| crystal | space group | functional | remark | enthalpy of formation [eV atom⁻¹] | measured |
|---|---|---|---|---|---|
| orthorhombic B4Mn3 | Immm | vdW-DF2 | - | -0.25 | formation enthalpy -236.4 kJ/mol (orthorhombic, 298 K) |
| perovskite F3KNi | Pm-3m | GGA-PBE | - | -2.20 | - |
| monoclinic B2H4O4 | P21/c | SCAN | - | -1.45 | B2H4O4 (phase not stated): formation enthalpy -335.6 kcal/mol (single crystal, 298 K, reaction calorimetry) |
| triclinic I5Nb | P-1 | revPBE+D3 | - | -0.37 | I5Nb (phase not stated): formation enthalpy -64.7 kcal/mol (298 K) |
| orthorhombic Ca2Ge | Pnma | BLYP | - | -0.69 | - |
| β-BFe | - | DFT-LDA | - | -0.42 | formation enthalpy -73 kJ/mol (quoted from thermochemical reference data) |
| C15 HoIr2 | - | revTPSS | - | -0.77 | - |
| B31 GeRh | - | GGA-PBEsol | - | -0.59 | formation enthalpy -110 kJ/mol, or -0.59 eV per atom (by direct synthesis calorimetry) |
| Ag2GeS3 | Cmc21 | r2SCAN-L | - | -0.28 | formation enthalpy -198 kJ/mol (298 K, EMF) |
| triclinic B2Fe2O5 | P-1 | revPBE+D3 | D3 may have made this false | -1.69 | - |
| m-Li2O3Zr | - | B3LYP | - | -3.02 | formation enthalpy -1762 kJ/mol (298 K, Kubaschewski's thermochemical tables) |
| hydroxyl topaz (Al2H2O6Si) | Pnma | GGA-PBEsol | - | -2.48 | - |